{"formula": "F6NaPtRb", "sg": "P312, #149", "xc": "rev-vdW-DF2", "calculated smallest direct gap [eV]": 2.897}
{"formula": "CaO3", "sg": "Aea2, #41", "xc": "DFT-HSE06", "calculated smallest direct gap [eV]": 4.689}
{"formula": "BeCd2Te3", "sg": "P3m1, #156", "case": "lattice parameters set to BeZn2Te3 values", "xc": "DFT-HSE06", "calculated smallest direct gap [eV]": 2.549}
{"formula": "SSe5Zr3", "sg": "P3m1, #156", "case": "at 2 GPa", "xc": "M08-SO", "calculated smallest direct gap [eV]": 3.837}
{"formula": "Zn2STe", "sg": "P3m1", "case": "+3% uniaxial strain along [11-20]", "xc": "DFT (LDA)", "remark": "doubtful: the gap is so narrow that the bands may be crossed or inverted", "calculated smallest direct gap [eV]": 0.099}
{"formula": "Mg4S3Se2Zn", "sg": "R3m, #160", "case": "+1% biaxial strain parallel to (0001)", "xc": "optPBE-vdW", "calculated smallest direct gap [eV]": 2.092}
{"formula": "β-O2Sb", "sg": "C2/c, #15", "xc": "DFT (LDA)", "calculated smallest direct gap [eV]": 2.292, "lab value": "O2Sb (Pna21): band gap 3.26 eV (powder, UV-vis absorption at room temperature)"}
{"formula": "Ag3Te4V", "sg": "P-43m, #215", "xc": "DFT (LDA)", "calculated smallest direct gap [eV]": 0.786}
{"formula": "wurtzite AlN", "sg": "P63mc", "case": "-2.4% biaxial strain in the (10-10) plane", "xc": "DFT (LDA)", "calculated smallest direct gap [eV]": 4.534, "lab value": "unstrained AlN (wurtzite, P63mc): band gap 6.02 eV (298 K)"}
{"formula": "AuBrCs2", "sg": "Cmcm, #63", "case": "lattice parameters set to Cs2AuCl values", "xc": "DD-r2SCANH", "calculated smallest direct gap [eV]": 1.737}
{"formula": "zinc-blende MgO", "xc": "DFT-r2SCAN", "calculated smallest direct gap [eV]": 4.348, "lab value": "MgO (Fm-3m): band gap 7.8 eV"}
{"formula": "MgZn2In2O6", "sg": "R3m", "case": "+1% biaxial strain in the (11-20) plane", "xc": "HISS", "calculated smallest direct gap [eV]": 3.486}
{"formula": "Be5MgS2Te4", "sg": "P3m1, #156", "case": "-3% strain applied along the [0001] axis", "xc": "MVS", "calculated smallest direct gap [eV]": 2.105}
{"formula": "Al2GaN4Y", "sg": "Pmm2, #25", "case": "uniaxially strained by +3.6% along [010], zero transverse strain", "xc": "DD-r2SCANH", "calculated smallest direct gap [eV]": 4.026}
{"formula": "MoS3Se5W3", "sg": "P3m1, #156", "case": "at 4.5 GPa", "xc": "r2SCAN+D3(BJ)", "calculated smallest direct gap [eV]": 1.131}
{"formula": "Cd3MgS2Te2", "sg": "P3m1, #156", "case": "at 6 GPa", "xc": "r2SCAN0", "calculated smallest direct gap [eV]": 1.962}
{"formula": "Ba3O7Ti2", "sg": "Fmm2, #42", "case": "at 7.5 GPa", "xc": "B1WC", "calculated smallest direct gap [eV]": 3.322}
{"formula": "BeCd4Te5", "sg": "R3m, #160", "case": "+2% strain applied along the [0001] axis", "xc": "HISS+SOC", "calculated smallest direct gap [eV]": 1.614}
{"formula": "O6SrTa2", "sg": "P-31m, #162", "xc": "DFT (LDA)", "calculated smallest direct gap [eV]": 4.331, "lab value": "O6SrTa2 (orthorhombic, Pnma): band gap 4.4 eV"}
{"formula": "TeZn", "case": "at 2 GPa", "xc": "DD-r2SCANH", "calculated smallest direct gap [eV]": 2.704, "lab value": "TeZn (F-43m) at ambient pressure: band gap 2.26 eV (bulk)"}
{"formula": "CaF6Ge", "sg": "Fm-3m, #225", "xc": "DFT-HSE06", "calculated smallest direct gap [eV]": 8.761}
{"formula": "Pb3SSe2", "sg": "C2/c", "xc": "DFT-HSE06", "calculated smallest direct gap [eV]": 0.719}
{"formula": "zircon-type LuO4V", "sg": "I41/amd, #141", "case": "at 6 GPa", "xc": "TASK", "calculated smallest direct gap [eV]": 3.840, "lab value": "LuO4V (I41/amd) at ambient pressure: band gap 3.87 eV (luminescence excitation spectra)"}
{"formula": "half-Heusler LiZnAs", "sg": "F-43m", "xc": "B1WC", "calculated smallest direct gap [eV]": 1.534, "lab value": "band gap 1.5 eV (direct)"}